Simulation summary

Within r2SCAN meta-GGA, Sc<sub>4</sub>CoZn<sub>3</sub> (Im-3m, #229) is found to have an atomic volume of 17.9 Å³ per atom. ThRh<sub>5</sub>P<sub>2</sub> (Immm, #71) was studied in r2SCAN meta-GGA, where its atomic volume equals 15.5 Å³ per atom. Within r2SCAN+rVV10, C-type Tm<sub>2</sub>Si<sub>2</sub>O<sub>7</sub> is found to have an atomic volume of 12.5 Å³ per atom. In experiments on Tm2Si2O7 (C2/m), the volume is 12.69 Å³/atom (293 K, diffraction). Within r2SCAN meta-GGA, Nb5Bi (P42/mmc) is found to have an atomic volume of 19.0 Å³ per atom. SrY<sub>2</sub>Se<sub>4</sub> (Pnma, #62) was studied in r2SCAN meta-GGA, where its atomic volume equals 27.9 Å³ per atom. Cd<sub>3</sub>BeS<sub>4</sub> (Pmn2<sub>1</sub>, #31) was studied in r2SCAN meta-GGA, where its atomic volume equals 22.0 Å³ per atom. SrGe2O5 (Cmce) was studied in r2SCAN meta-GGA, where its atomic volume equals 11.4 Å³ per atom. Within r2SCAN meta-GGA, Lu<sub>2</sub>AsTe (R-3m, #166) is found to have an atomic volume of 25.2 Å³ per atom. Within r2SCAN+rVV10, Sb<sub>4</sub>Te<sub>3</sub>Se<sub>3</sub> (Cm, #8) is found to have an atomic volume of 30.1 Å³ per atom. Within r2SCAN meta-GGA, Ba<sub>2</sub>SnS<sub>4</sub> (P2<sub>1</sub>/c, #14) is found to have an atomic volume of 29.4 Å³ per atom. When Ba2SnS4 (Pna21) is measured, the volume is 29.54 Å³/atom (diffraction). Within r2SCAN+rVV10, BaIn<sub>4</sub>Se<sub>7</sub> (Pc, #7) is found to have an atomic volume of 30.5 Å³ per atom. Bi<sub>2</sub>Sb<sub>2</sub>Te<sub>3</sub>Se<sub>3</sub> (R3m, #160) was studied in r2SCAN+rVV10, where its atomic volume equals 31.0 Å³ per atom. Within r2SCAN meta-GGA, Ti<sub>4</sub>CrGe<sub>3</sub> (I4/mcm, #140) is found to have an atomic volume of 15.4 Å³ per atom. CaLa2In3 (P4/mmm) was studied in r2SCAN meta-GGA, where its atomic volume equals 30.1 Å³ per atom. Within r2SCAN meta-GGA, AgAl<sub>3</sub>As<sub>2</sub>Se<sub>2</sub> (P-4m2, #115) is found to have an atomic volume of 23.7 Å³ per atom. Within r2SCAN meta-GGA, Rb2NiAuO4 (Amm2) is found to have an atomic volume of 20.7 Å³ per atom. Within r2SCAN+U, BiCu<sub>7</sub>O<sub>12</sub> (Im-3, #204) is found to have an atomic volume of 9.7 Å³ per atom. Within r2SCAN+U, CrOF<sub>3</sub> (P4<sub>1</sub>, #76) is found to have an atomic volume of 11.8 Å³ per atom. Sc6CP2 (P21/c) was studied in r2SCAN meta-GGA, where its atomic volume equals 18.7 Å³ per atom. Within r2SCAN meta-GGA, Mg3UN4 (Cmmm) is found to have an atomic volume of 11.6 Å³ per atom. Within r2SCAN meta-GGA, NiIrP (Pnma) is found to have an atomic volume of 12.8 Å³ per atom. Within r2SCAN meta-GGA, GaAlN<sub>2</sub> (Pna2<sub>1</sub>, #33) is found to have an atomic volume of 10.9 Å³ per atom. Within r2SCAN meta-GGA, monoclinic Cu<sub>2</sub>SiS<sub>3</sub> (Cc, #9) is found to have an atomic volume of 17.4 Å³ per atom. HoPt<sub>7</sub>Si<sub>2</sub> (I4/mmm, #139) was studied in r2SCAN meta-GGA, where its atomic volume equals 16.1 Å³ per atom.